Simulation summary

Task: estimate the MACE-MPA-0+D3(BJ) (machine-learned potential) result for MgSn₃Zn₂O₆ [Pm].
Answer: average volume per atom 15.2 Å³/atom

Q: What does LDA give for PdNi [Pmmn] (spins alternating (010) planes) (remark: doubtful)?
A: The average DOS within approximately ±0.4 eV of the Fermi level is 1.871 states/eV per atom.

Q: What does PET-OMat-S (machine-learned potential) give for HfGe₂Si₃N₈ [Cm] (+0.8% uniaxial strain along [001])?
A: The average volume per atom is 10.0 Å³/atom.

Q: What does PBEsol give for PbCaZrTiO6 [F-43m]?
A: The average volume per atom is 12.8 Å³/atom.

Q: What does LDA give for Ti4Si3Ge [P2/m] (at 10 GPa)?
A: The average volume per atom is 13.3 Å³/atom.

Task: estimate the PBEsol result for titanium orthosilicate [C2] (+1% biaxial strain in the (010) plane) (remark: doubtful).
Answer: reciprocal of the direction-averaged inverse hole effective mass 1.989 m₀

Task: estimate the SevenNet-0 (machine-learned potential) result for ordered InP₀.₅As₀.₅ [P3m1] (remark: without LO-TO splitting).
Answer: highest Γ-point phonon frequency 308 cm-1

Q: What does PBE+D3(BJ) give for silica [Ibam] (at 8 GPa)?
A: The average volume per atom is 10.5 Å³/atom.
Measurements on SiO2 (P3221) at ambient pressure find a volume of 12.56 Å³/atom (diffraction).

Task: estimate the PBE+D3(BJ) result for copper(I) iodide-V.
Answer: average volume per atom 25.4 Å³/atom
In the lab, CuI (F-43m) shows a volume of 29.08 Å³/atom (diffraction).

Task: estimate the PBEsol result for Sr₂ScNbO₆ [Amm2] (remark: without LO-TO splitting).
Answer: highest Γ-point phonon frequency 784 cm-1

Task: estimate the SevenNet-l3i5 (machine-learned potential) result for Hf3SnO8 [P-4m2].
Answer: ΔHf -2.99 eV per atom

Task: estimate the PBEsol result for SrC₂N₂Se₂ [C2/c] (-1.2% uniaxial strain along [001]).
Answer: calculated minimum direct band gap 3.205 eV

Task: estimate the PBEsol result for Sc₅GaN₆ [P-3m1].
Answer: K0 215 GPa

Task: estimate the PBE result for InYO3 [P3m1] (remark: without LO-TO splitting).
Answer: highest Γ-point phonon frequency 484 cm-1
Measurements on InYO3 (P63cm) find a highest zone-centre phonon of 611 cm⁻¹ (powder, 295 K, Raman).

Task: estimate the PBEsol result for an isolated sheet of TaReSe₄.
Answer: calculated minimum direct band gap 1.305 eV

Task: estimate the HSE06@PBE result for YGe₂SbTe₅ [P3m1] (+2.4% uniaxial strain along [0001]).
Answer: calculated minimum direct band gap 0.924 eV

Q: What does PBEsol give for KLaHfBiO₆ [F-43m] (on the lattice of KLaHfFeO6) (remark: doubtful)?
A: The average DOS within approximately ±0.2 eV of the Fermi level is 0.476 states/eV per atom.

Q: What does PBEsol give for ordered Ta₁.₅Nb₀.₅O₅ [Pm] (+4.5% biaxial strain in the (100) plane)?
A: The E_strain is 73.96 meV per atom and the direction-averaged in-plane stress σip (positive for tension) is 17.90 GPa.

Q: What does PBEsol give for Gd₂GaAlO₆ [C2/m]?
A: The magnetic moment is 1.40 μB/atom.

Task: estimate the PBEsol result for AgCuAuSn [F-43m].
Answer: average band velocity magnitude at EF 11.03 10⁵ m/s

Q: What does PBEsol give for BaPbTi₂O₆ [Amm2]?
A: The calculated minimum direct band gap is 2.757 eV.

Task: estimate the PBEsol result for ordered CdSe₀.₈Te₀.₂ [I-4m2].
Answer: ΔHf -0.51 eV per atom

Task: estimate the PET-OMAD-S (machine-learned potential) result for ordered CdSe₀.₅Te₀.₅ [P-4m2].
Answer: elastic constant C44 18.96 GPa, VRH Poisson's ratio 0.362, isotropic aggregate VP 3.312 km/s, shear sound speed (polycrystalline) 1.539 km/s and Debye temperature (elastic) 164.0 K

Task: estimate the PBE0 result for GeSiN₂O [Cm] (-2.4% biaxial strain in the (001) plane).
Answer: calculated minimum direct band gap 6.778 eV

Task: estimate the PBEsol+SOC result for Au₃La [Fm-3m] (on the lattice of Mg3La).
Answer: calculated bandgap 0.00 eV

Q: What does PBEsol give for Y₂Sc₃In₂N₇ [R3m]?
A: The average volume per atom is 12.5 Å³/atom.

Q: What does SevenNet-0 (machine-learned potential) give for Ba₂LaVO₆ [C2/m]?
A: The average volume per atom is 15.6 Å³/atom.

Q: What does GLLB-SC give for Mg₂Zn₂S₃Se [Amm2]?
A: The reciprocal of the direction-averaged inverse hole effective mass is 0.591 m₀.

Q: What does PBE give for chalcopyrite ZnGeAs2 [I-42d]?
A: The average volume per atom is 23.5 Å³/atom.
In experiments on it, the volume is 22.40 Å³/atom (diffraction).

Q: What does PBEsol give for LiBrF₆ [R-3]?
A: The K0 is 8 GPa.

Q: What does GFN1-xTB (tight binding) give for GeBi₄Te₇ [P-3m1] (remark: without LO-TO splitting)?
A: The highest Γ-point phonon frequency is 193 cm-1.

Q: What does PET-MAD-S 1.6 (machine-learned potential) give for MgPbZr2S6 [Pmm2]?
A: The average volume per atom is 28.0 Å³/atom.